Calculated properties

WZn$_{2}$Ag (P4/mmm, no. 123) by AM05 => volume 14.6 Å³ per atom
Sn2GeSi9 (P3m1) by PBEsol+SOC => density of states within about 0.4 eV of the Fermi level 0.129 states/eV per atom
Sc2SnSe2S2 (Cm) by AM05 => highest zone-centre vibration of the computed cell 316.1 cm⁻¹
Li$_{2}$PbGeSeS$_{3}$ (Cm, no. 8) by GW (G₀W₀@r2SCAN) (remark: doubtful: the result may have an error that comes from the set-up or the analysis) => calculated band gap 2.95 eV
SrNiSeO$_{6}$ (P312, no. 149) by PBEsol+DMFT => largest lasting moment of a d shell in the paramagnet 0.000 μB, largest instantaneous moment of a d shell 1.177 μB
ordered Al$_{1.5}$Ga$_{0.5}$CO (Fmm2, no. 42), +0.8% uniaxial strain along [010] by HISS => volume 11.2 Å³ per atom
NbVPd$_{8}$ (Cmmm, no. 65) by PET-OMat-S (machine-learned potential) => bulk modulus 164 GPa
PbSnTeSe (P2$_{1}$/m, no. 11) by r²SCAN => volume 30.9 Å³ per atom
hexagonal Fe$_{3}$Sn by PBEsol+SOC => density of states within about 0.2 eV of the Fermi level 0.647 states/eV per atom, largest spin moment on one atom 2.360 μB, largest orbital moment on one atom, in size 0.073 μB [expt.: ordered moment 2.27 μB (single crystal, for Fe, 2 K, SQUID saturation magnetisation per Fe)]
PtCdAgZn (P4mm, no. 99) by PBEsol (remark: without LO-TO splitting) => top optical phonon 189 cm⁻¹
TaPd$_{2}$Zn (P4/mmm, no. 123) by HISS => calculated band gap 0.00 eV
ScZrIn$_{6}$ (P4/mmm, no. 123) by PBEsol => volume 21.9 Å³ per atom
Mg$_{4}$AuAl (I422, no. 97) by PBEsol => energy of formation -0.24 eV per atom
VTa$_{2}$NbC$_{4}$ (Pmmm, no. 47) by SG4 => volume 10.5 Å³ per atom
Na2ScMnSe4 (P2/m) by r2SCAN+rVV10 => net moment 0.50 μB per atom
ordered RbAgSe$_{0.5}$Te$_{0.5}$ (P$\bar{6}$m2, no. 187), -1% biaxial strain in the (10-10) plane by LDA => volume 29.0 Å³ per atom